r2SCAN gives boron carbide (Cm) an atomic volume of 7.2 A^3/atom.

r²SCAN+rVV10 gives cubic spinel zinc thioaluminate an atomic volume of 17.8 A^3/atom. In experiments on it, the volume is 17.88 Å³/atom (diffraction).

r2SCAN gives Nb2CN (R-3m) an atomic volume of 11.1 A^3/atom.

r2SCAN predicts that Mo2Nb4C5 (C2/m) has an atomic volume of 11.9 A^3/atom.

r2SCAN gives ScKO2 (R-3m) an atomic volume of 13.6 A^3/atom.

r²SCAN+rVV10 gives LiAsTe2 (C2/m) an atomic volume of 28.0 A^3/atom.

r2SCAN gives MoBe3N4 (Pmn21) an atomic volume of 8.8 A^3/atom.

optB86b-vdW gives CuSi2 (Cmce) an atomic volume of 14.6 A^3/atom.